DFT results

We ran rev-vdW-DF2 on CsBaLaTe7 (space group Cmcm) and found that its mean atomic volume is 37.3 A^3/atom.

We ran DFT (r2SCAN) on Sc3O4 (space group Pm-3m) and found that its mean atomic volume is 11.5 A^3/atom.

We ran r2SCAN+U on KNi₂CoO₆ (space group C2/c, monoclinic) and found that its mean atomic volume is 12.8 A^3/atom.

Experimentally, Y2Ti2O7 (Fd-3m) has a volume of 11.70 Å³/atom (293 K, diffraction). We ran r2SCAN+rVV10 on pyrochlore Y2Ti2O7 (space group Fd-3m) and found that its mean atomic volume is 11.6 A^3/atom.

We ran r2SCAN+U on LiCr(SeO₃)₂ (space group P3, trigonal) and found that its mean atomic volume is 13.0 A^3/atom.

We ran DFT (r2SCAN) on Ba₃Lu₂Mg₂Zn₃O₁₁ (space group F4̄3m, cubic) and found that its mean atomic volume is 14.5 A^3/atom.

We ran DFT (r2SCAN) on barium metasilicate (BaSiO₃) (space group P6₃/mmc, hexagonal) and found that its mean atomic volume is 12.9 A^3/atom.

We ran r2SCAN+rVV10 on RbCu2I3 (space group Cmcm) and found that its mean atomic volume is 33.1 A^3/atom.

When lithium azide (LiN₃) (space group Pa3̄, cubic) is calculated with DFT (r2SCAN), the mean atomic volume is 10.7 A^3/atom.

When BiFeO3 (R3c) is measured, the volume is 12.48 Å³/atom (diffraction). When tetragonal bismuth iron oxide is calculated with r2SCAN+U, the mean atomic volume is 13.3 A^3/atom.

Measurements on OsSi (P213) find a volume of 13.22 Å³/atom (diffraction). We ran DFT (r2SCAN) on osmium monosilicide (OsSi) (space group Pm3̄m, cubic) and found that its mean atomic volume is 12.7 A^3/atom.

We ran DFT (r2SCAN) on Ge3Si (space group I-42d) and found that its mean atomic volume is 22.0 A^3/atom.

We ran rev-vdW-DF2 on Sn₂WSe₂ (space group P6₃/mmc, hexagonal) and found that its mean atomic volume is 25.1 A^3/atom.

When CeCmO4 (space group P21/m) is calculated with DFT (r2SCAN), the mean atomic volume is 12.6 A^3/atom.

When Cu₄Te₃ (space group R3̄m, rhombohedral) is calculated with rev-vdW-DF2, the mean atomic volume is 21.9 A^3/atom.

We ran r2SCAN+U on Sr₇Mn₄O₁₃ (space group P2₁/c, monoclinic) and found that its mean atomic volume is 14.1 A^3/atom.

When Rb₂RuNOF₅ (space group I4mm, tetragonal) is calculated with optB86b-vdW, the mean atomic volume is 16.2 A^3/atom.

We ran hybrid DFT (HSE06) on LiZnInN₂ (space group P4̄m2, tetragonal) and found that its mean atomic volume is 11.9 A^3/atom.

We ran DFT (r2SCAN) on YHf3C4 (space group Pm-3m) and found that its mean atomic volume is 13.2 A^3/atom.

We ran DFT (r2SCAN) on Fe₂CoNi (space group P4/mmm, tetragonal) and found that its mean atomic volume is 11.4 A^3/atom.

When Y₃SiSe₂ (space group Immm, orthorhombic) is calculated with DFT (r2SCAN), the mean atomic volume is 24.5 A^3/atom.

When Ca4ZrTi3Si4O20 (space group P-1) is calculated with PBE0, the mean atomic volume is 11.8 A^3/atom.

We ran hybrid DFT (HSE06) on Tl2LuSc5Te10 (space group C2/m) and found that its mean atomic volume is 33.3 A^3/atom.

We ran DFT (r2SCAN) on AgBiHfTiO₆ (space group R3, rhombohedral) and found that its mean atomic volume is 12.7 A^3/atom.

When HfSnGeS4 (space group Pnma) is calculated with r2SCAN+rVV10, the mean atomic volume is 23.2 A^3/atom.

We ran DFT (r2SCAN) on Ra₃(PO₄)₂ (space group R3̄m, rhombohedral) and found that its mean atomic volume is 15.9 A^3/atom.

We ran r2SCAN+rVV10 on Mg₂IrSn (space group P4₂/mnm, tetragonal) and found that its mean atomic volume is 21.3 A^3/atom.

Experimentally, SiS2 (I-42d) has a volume of 21.34 Å³/atom (diffraction). When SiS2 (space group Pna21) is calculated with hybrid DFT (HSE06), the mean atomic volume is 22.5 A^3/atom.

In the lab, LuTaO4 (P2/c) shows a volume of 11.92 Å³/atom (diffraction). We ran DFT (r2SCAN) on lutetium orthotantalate (LuTaO₄) (space group I4₁/a, tetragonal) and found that its mean atomic volume is 11.9 A^3/atom.

We ran r2SCAN+rVV10 on Zn₉Ga₄Te₁₁ (space group Pm, monoclinic) and found that its mean atomic volume is 28.1 A^3/atom.

As measured, ZrI2 (P21/m) has a volume of 31.61 Å³/atom (diffraction). We ran r2SCAN+rVV10 on zirconium(II) iodide (ZrI₂) (space group R3̄m, rhombohedral) and found that its mean atomic volume is 30.9 A^3/atom.

We ran DFT (r2SCAN) on Mg₂HfB₆ (space group P6/mmm, hexagonal) and found that its mean atomic volume is 9.8 A^3/atom.